Task: estimate the DFT (LDA) result for CaPdF6 [Fm-3m] (+2% biaxial strain in the (111) plane).
Answer: calculated band gap 2.0 eV

Q: What does SevenNet-0 (machine-learned potential) give for PbSn3Cs4Sb4 [P3m1, #156] (-2.4% biaxial strain in the (10-10) plane, other dimensions held)?
A: The strain energy is 3.680 meV per atom and the direction-averaged in-plane stress σip (positive for tension) is -0.651 GPa.

Task: estimate the BLYP result for CaSn2Te3 [P-3m1].
Answer: average electron effective mass 0.18 m_e

Task: estimate the r2SCAN+rVV10 result for YBr3 [C2/m].
Answer: V/N 34 Å³/atom

Task: estimate the hybrid DFT (HSE06) result for NaO4Cl [I-42m].
Answer: calculated direct band gap 8.538 eV

Q: What does rigid-ion Morse (force field) give for NiMnO2 [Cmmm, #65] (at 12 GPa)?
A: The V/N is 9 Å³/atom.

Task: estimate the DFT (PBEsol) result for YSr2S3 [P-3m1, #164].
Answer: basal-plane ρλ 21.85 10⁻¹⁶ Ω m², product of resistivity and electron mean free path along the c direction 114.1 10⁻¹⁶ Ω m², polycrystalline Poisson's ratio ν (Hill average) 0.236, longitudinal sound speed in the polycrystalline material 5.495 km/s, transverse elastic wave velocity in the polycrystal 3.229 km/s and Debye temperature from elastic constants 369.5 K

Q: What does mBEEF give for SnPtBaSi2 [I4mm, #107]?
A: The electronic density of states near the Fermi level (within about 0.4 eV) is 0.321 states/eV per atom and the alloy formation enthalpy from the I4mm parent compounds BaPtSn3 and BaPtSi3 is 55.39 meV per atom.

Task: estimate the DFT (r2SCAN) result for hexagonal Pd2Si.
Answer: V/N 14 Å³/atom
In experiments on it, the volume is 13.94 Å³/atom (diffraction).

Task: estimate the DFT (r2SCAN) result for RbSbTe2 [R3m, #160].
Answer: V/N 38 Å³/atom

Task: estimate the TASK result for Al2InScN4 [C2/m, #12].
Answer: average electron effective mass 0.61 m_e

Task: estimate the DFT (r2SCAN) result for PdGe [P4/nmm].
Answer: V/N 16 Å³/atom
As measured, PdGe (Pnma) has a volume of 15.75 Å³/atom (diffraction).

Q: What does HSE12+SOC give for Nb2CSi [Pmm2] (on the lattice of W2CSi)?
A: The calculated band gap is 0.0 eV.

Q: What does DFT (r2SCAN) give for Sr4YSc7O16 [Pm] (at 2 GPa) (remark: without LO-TO splitting)?
A: The highest phonon wavenumber at q = 0 (without LO–TO splitting) is 662 cm^-1.

Q: What does DFT (r2SCAN) give for InSnAg4 [P4/mmm, #123]?
A: The V/N is 20 Å³/atom.

Task: estimate the rev-vdW-DF2 result for Ga5PAs4 [I-4m2, #119].
Answer: calculated direct band gap 0.248 eV
Experimentally, GaP0.2As0.8 (alloy, F-43m) has a band gap of 1.67 eV (polycrystal, 1e+17 carriers per cm³, 300 K, direct, electroreflectance).

Task: estimate the LAK result for ZnHg4Se2Te3 [R3m, #160] (remark: doubtful: it includes the strain energy of another functional's geometry).
Answer: E_form -0.1 eV atom⁻¹

Task: estimate the DFT (r2SCAN) result for MgLa2SnO6 [R-3] (+2.4% uniaxial strain along [0001], other dimensions held) (remark: without LO-TO splitting).
Answer: highest phonon wavenumber at q = 0 (without LO–TO splitting) 662 cm^-1
Experiment gives unstrained MgLa2SnO6 (P21/c) a highest zone-centre phonon of 668.6 cm⁻¹ (powder, Raman).

Q: What does DFT (r2SCAN) give for Al3BaSi [I4mm, #107]?
A: The product of resistivity and electron mean free path along the c direction is 42.93 10⁻¹⁶ Ω m².

Task: estimate the MACE-MPA-0 (machine-learned potential) result for CaCs2Cl2I2 [I4/mmm, #139].
Answer: C44 3.20 GPa, polycrystalline Poisson's ratio ν (Hill average) 0.291, longitudinal sound speed in the polycrystalline material 2.530 km/s, transverse elastic wave velocity in the polycrystal 1.373 km/s and Debye temperature from elastic constants 131.1 K

Q: What does hybrid DFT (HSE06) give for In2RbClBr2 [I4/mmm, #139]?
A: The E_form is -1.2 eV atom⁻¹.

Q: What does r2SCAN+D3(BJ)-ATM give for LaAt3 [Cmcm, #63] (remark: doubtful: it includes the strain energy of another functional's geometry)?
A: The E_form is -1.8 eV atom⁻¹.

Q: What does GFN1-xTB (tight binding) give for B6NP5 [Pmm2, #25]?
A: The V/N is 11 Å³/atom.

Task: estimate the DFT (LDA) result for AuBaGe [P-6m2, #187].
Answer: calculated band gap 0.0 eV

Q: What does SOGGA11 give for Zn4Pd4CaBa [Cmmm, #65]?
A: The electronic density of states near the Fermi level (within about 0.4 eV) is 0.397 states/eV per atom and the alloy formation enthalpy from the I4/mmm parent compounds CaPd2Zn2 and BaPd2Zn2 is 8.815 meV per atom.

Q: What does TM give for HfSeH2 [R3m, #160] (on the lattice of HfSH2)?
A: The calculated band gap is 0.7 eV.

Task: estimate the DFT (LDA) result for AlCdSbSe [R3m, #160] (-3.6% biaxial strain in the (0001) plane, other dimensions held).
Answer: calculated direct band gap 0.406 eV

Q: What does DFT (r2SCAN) give for RuMnTi2 [Fm-3m, #225] (remark: doubtful)?
A: The softest optical mode frequency at q = 0 (negative if unstable) is 224.7 cm^-1.

Q: What does hybrid DFT (HSE06) give for CrHfAs2 [P-3m1] (-2% biaxial strain in the (0001) plane)?
A: The V/N is 18 Å³/atom.

Task: estimate the MACE-MPA-0 (machine-learned potential) result for ZnPdCuMg [F-43m, #216].
Answer: E_form -0.4 eV atom⁻¹

Task: estimate the DFT (PBEsol) result for HfAl2MgO6 [R3, #146].
Answer: V/N 10 Å³/atom

Q: What does GAM give for SnPbSSe [P2/m, #10] (remark: doubtful)?
A: The hole effective mass mh* harmonically averaged over directions is 0.120 m_e.